## Cs2AuCuO4 (space group Amm2)
PBEsol results
remark: doubtful
cell length a: 5.770 Å

## GdCo₁₂B₆ (space group R3̄m, rhombohedral)
PBE+U results
cell length a: 9.392 Å
unit-cell parameter c: 7.409 Å
measured: a = 9.444, c = 7.437 Å (SrNi12B6 type, 200 K)

## ZrSnS₃Te (space group P3m1, trigonal), -1% biaxial strain in the (0001) plane
PBE+D3(BJ) results
cell length a: 3.683 Å
unit-cell parameter c: 24.32 Å
crystal density: 5.042 g cm⁻³
mean nearest-neighbour (NN) spacing: 2.628 Å
shortest Te–X distance (X in the first shell): 2.910 Å
distance from tellurium to the furthest atom in its first coordination sphere: 2.932 Å

## high-temperature clinoenstatite (magnesium metasilicate), +3% biaxial strain in the (001) plane
r2SCAN results
cell length a: 10.37 Å
cell length b: 8.962 Å
unit-cell parameter c: 5.274 Å
crystal density: 2.982 g cm⁻³
mean nearest-neighbour (NN) spacing: 1.702 Å
shortest Mg–X distance (X in the first shell): 2.004 Å
measured: unstrained MgSiO3 (orthopyroxene, Pbca): density 3.204 g/cm³

## Ga2AlN3 (space group Imm2)
PBEsol results
cell length a: 3.153 Å
cell length b: 9.456 Å
unit-cell parameter c: 4.452 Å
crystal density: 5.215 g cm⁻³
mean nearest-neighbour (NN) spacing: 1.909 Å

## MoFeSn (space group P63/mmc), -1% biaxial strain in the (0001) plane
PBEsol results
cell length a: 4.418 Å
unit-cell parameter c: 5.358 Å
crystal density: 9.917 g cm⁻³
mean nearest-neighbour (NN) spacing: 2.594 Å
shortest Mo–X distance (X in the first shell): 2.679 Å
distance from molybdenum to the furthest atom in its first coordination sphere: 2.881 Å

## rock-salt lead telluride
PBE results
cell length a: 6.563 Å
crystal density: 7.868 g cm⁻³
mean nearest-neighbour (NN) spacing: 3.281 Å
shortest Pb–X distance (X in the first shell): 3.281 Å
distance from lead to the furthest atom in its first coordination sphere: 3.281 Å
measured: a = 6.452 Å (300 K), density 8.2 g/cm³ (altaite, specific gravity)

## RuCo₃Si₄ (space group R3, rhombohedral)
PBEsol results
cell length a: 6.319 Å
unit-cell parameter c: 7.795 Å
crystal density: 7.212 g cm⁻³
mean nearest-neighbour (NN) spacing: 2.305 Å
shortest Ru–X distance (X in the first shell): 2.364 Å
distance from ruthenium to the furthest atom in its first coordination sphere: 2.786 Å

## HZO (HfZrO₄) (space group P4̄m2, tetragonal), at 2 GPa
PBE results
cell length a: 3.595 Å
unit-cell parameter c: 5.223 Å
crystal density: 8.208 g cm⁻³
mean nearest-neighbour (NN) spacing: 2.071 Å
shortest O–X distance (X in the first shell): 2.066 Å
distance from oxygen to the furthest atom in its first coordination sphere: 2.076 Å

## Sn3MgO4, sheet
PBEsol results
remark: doubtful
cell length a: 3.900 Å
cell length b: 7.479 Å
shortest Sn–X distance (X in the first shell): 2.186 Å

## In₂PAs (space group Pmm2, orthorhombic), +1.5% biaxial strain in the (001) plane
PBEsol results
cell length a: 4.298 Å
cell length b: 4.298 Å
unit-cell parameter c: 17.62 Å
crystal density: 5.135 g cm⁻³
mean nearest-neighbour (NN) spacing: 2.593 Å
shortest P–X distance (X in the first shell): 2.573 Å

## W3Mo2 (space group C2/m)
PBEsol results
cell length a: 9.952 Å
cell length b: 3.144 Å
unit-cell parameter c: 7.037 Å
crystal density: 15.86 g cm⁻³
mean nearest-neighbour (NN) spacing: 2.722 Å
β (conventional cell): 135.0 °

## α-cristobalite-like carbon dioxide
PBEsol results
cell length a: 4.029 Å
unit-cell parameter c: 5.596 Å
crystal density: 3.219 g cm⁻³
mean nearest-neighbour (NN) spacing: 1.374 Å
shortest C–X distance (X any atom): 1.374 Å
measured: CO2 (solid, Pa-3): density 1530 kg/m³ (194 K)

## W₂MoO₉ (space group Cmmm, orthorhombic), +2% biaxial strain in the (010) plane
PBEsol results
cell length a: 7.541 Å
cell length b: 12.69 Å
unit-cell parameter c: 3.872 Å
crystal density: 5.444 g cm⁻³
mean nearest-neighbour (NN) spacing: 1.913 Å
shortest W–X distance (X in the first shell): 1.900 Å

## RuCoPtAg (space group Pmmm, orthorhombic), at 1.5 GPa
PBEsol results
cell length a: 3.728 Å
cell length b: 3.824 Å
unit-cell parameter c: 3.910 Å
crystal density: 13.79 g cm⁻³
mean nearest-neighbour (NN) spacing: 2.670 Å
shortest Ru–X distance (X in the first shell): 2.670 Å

## nickel oxide (NiO) (space group R3̄m, rhombohedral), -1.5% biaxial strain in the (0001) plane
PBE results
cell length a: 2.928 Å
unit-cell parameter c: 7.348 Å
crystal density: 6.822 g cm⁻³
mean nearest-neighbour (NN) spacing: 2.087 Å
shortest O–X distance (X in the first shell): 2.087 Å
distance from oxygen to the furthest atom in its first coordination sphere: 2.087 Å
measured: unstrained NiO (NaCl type, rhombohedrally distorted, R-3m): a = 4.18 Å; unstrained NiO (trigonal, R-3m): density 6.79 g/cm³ (296 K, X-ray density)

## Cu₂InAlO₄ (space group P3̄m1, trigonal)
PBEsol results
cell length a: 3.069 Å
unit-cell parameter c: 11.54 Å
crystal density: 5.875 g cm⁻³
mean nearest-neighbour (NN) spacing: 1.893 Å
shortest Al–X distance (X in the first shell): 1.988 Å
distance from aluminum to the furthest atom in its first coordination sphere: 1.988 Å

## Mn3WO6 (space group P-1)
PBE+U results
cell length a: 6.296 Å
cell length b: 6.304 Å
unit-cell parameter c: 6.312 Å

## BaPbHf₂O₆ (space group P4/mmm, tetragonal)
PBEsol results
cell length a: 4.147 Å
unit-cell parameter c: 8.290 Å
crystal density: 9.286 g cm⁻³
mean nearest-neighbour (NN) spacing: 2.240 Å

## MgTb2Mn2 (space group P4/mbm)
PBE results
cell length a: 7.605 Å
unit-cell parameter c: 3.899 Å

## Hf₂ZrTiO₈ (space group I4̄2m, tetragonal), +1% biaxial strain in the (001) plane
PBE results
cell length a: 5.096 Å
unit-cell parameter c: 10.45 Å
crystal density: 7.638 g cm⁻³
mean nearest-neighbour (NN) spacing: 1.993 Å
shortest Ti–X distance (X in the first shell): 1.869 Å
distance from titanium to the furthest atom in its first coordination sphere: 1.869 Å

## Pt₃Ni₃Al₂ (space group Pmmm, orthorhombic), +0.8% biaxial strain in the (001) plane
PBE results
cell length a: 3.671 Å
cell length b: 3.869 Å
unit-cell parameter c: 7.522 Å
crystal density: 12.67 g cm⁻³
mean nearest-neighbour (NN) spacing: 2.588 Å
shortest Al–X distance (X in the first shell): 2.564 Å

## TaNbO₅ (space group C2/m, monoclinic), at 6 GPa
r2SCAN results
cell length a: 7.611 Å
cell length b: 7.665 Å
unit-cell parameter c: 6.782 Å
crystal density: 6.221 g cm⁻³
mean nearest-neighbour (NN) spacing: 1.910 Å
shortest O–X distance (X in the first shell): 1.873 Å

## CrNb₂CN₂ (space group Immm, orthorhombic), +2.4% biaxial strain in the (001) plane
PBEsol results
cell length a: 3.137 Å
cell length b: 4.385 Å
unit-cell parameter c: 9.028 Å
crystal density: 7.429 g cm⁻³
mean nearest-neighbour (NN) spacing: 2.127 Å
shortest N–X distance (X in the first shell): 2.107 Å

## niobium diantimonide (NbSb₂) (space group C2/m, monoclinic), -3.6% biaxial strain in the (010) plane
r2SCAN results
cell length a: 9.915 Å
cell length b: 3.789 Å
unit-cell parameter c: 8.095 Å
crystal density: 8.492 g cm⁻³
mean nearest-neighbour (NN) spacing: 2.810 Å
shortest Sb–X distance (X in the first shell): 2.735 Å
measured: NbSb2 (C2/m): a = 10.23, b = 3.63, c = 8.33 Å (powder, X-ray diffraction, on the paper's own axes); unstrained NbSb2 (monoclinic, C2/m): density 8.22 g/cm³

## Hf₂CoPt₃Si₄ (space group P4̄m2, tetragonal), +3% biaxial strain in the (001) plane
PBE results
cell length a: 4.021 Å
unit-cell parameter c: 9.798 Å
crystal density: 11.67 g cm⁻³
mean nearest-neighbour (NN) spacing: 2.474 Å
shortest Hf–X distance (X in the first shell): 3.038 Å
distance from hafnium to the furthest atom in its first coordination sphere: 3.256 Å

## In₄Ga₃P₂As₅ (space group R3m, rhombohedral)
PBE results
cell length a: 4.195 Å
unit-cell parameter c: 72.31 Å
crystal density: 4.996 g cm⁻³
mean nearest-neighbour (NN) spacing: 2.536 Å
shortest Ga–X distance (X in the first shell): 2.481 Å
distance from gallium to the furthest atom in its first coordination sphere: 2.545 Å

## paraelectric lithium niobate (space group R3̄c, rhombohedral)
PBE results
cell length a: 5.223 Å
unit-cell parameter c: 13.79 Å
crystal density: 4.523 g cm⁻³
mean nearest-neighbour (NN) spacing: 1.989 Å
shortest Nb–X distance (X in the first shell): 1.996 Å
distance from niobium to the furthest atom in its first coordination sphere: 1.996 Å
measured: a = 5.138, c = 13.499 Å (diffraction); LiNbO3 (trigonal 3m, R3c): density 4.64 g/cm³ (single crystal)

## Sr₂Tl₂NP (space group Pmmm, orthorhombic), at 2 GPa
r2SCAN results
cell length a: 4.501 Å
cell length b: 4.919 Å
unit-cell parameter c: 7.240 Å
crystal density: 6.516 g cm⁻³
mean nearest-neighbour (NN) spacing: 2.554 Å
shortest Sr–X distance (X in the first shell): 2.951 Å

## SrAl₂TiO₆ (space group R32, rhombohedral), at 5 GPa
r2SCAN results
cell length a: 5.155 Å
unit-cell parameter c: 12.78 Å
crystal density: 4.837 g cm⁻³
mean nearest-neighbour (NN) spacing: 1.902 Å
shortest O–X distance (X in the first shell): 1.813 Å
distance from oxygen to the furthest atom in its first coordination sphere: 1.982 Å

## RbTe₂Se₆ (space group R3̄m, rhombohedral), at 1 GPa
r2SCAN results
cell length a: 9.391 Å
unit-cell parameter c: 23.94 Å
crystal density: 4.437 g cm⁻³
mean nearest-neighbour (NN) spacing: 2.704 Å
shortest Te–X distance (X in the first shell): 2.673 Å
distance from tellurium to the furthest atom in its first coordination sphere: 2.994 Å

## NbMo₂S₃Se₃ (space group P3m1, trigonal), +1.5% biaxial strain in the (0001) plane
r2SCAN+D3(BJ) results
cell length a: 3.342 Å
unit-cell parameter c: 18.49 Å
crystal density: 5.737 g cm⁻³
mean nearest-neighbour (NN) spacing: 2.478 Å
shortest Nb–X distance (X in the first shell): 2.457 Å
distance from niobium to the furthest atom in its first coordination sphere: 2.585 Å